First-principles data

With DFT (r2SCAN), we obtain for Cs2Nb3TcO12 (R3m) a static dielectric constant of 57.6. With r2SCAN+rVV10, we obtain for BeGe2F6 (C2) a static dielectric constant of 5.5. As measured, Ba2LaSbO6 (R-3) has a static permittivity of 15.8 (polycrystal, resonant modes of a filled microwave cavity). Calculations on Ba2LaSbO6 (R-3) with DFT (r2SCAN) yield a static dielectric constant of 22.3. Calculations on LiZr2N3 (Cmcm) with DFT (r2SCAN) yield a static dielectric constant of 24.0.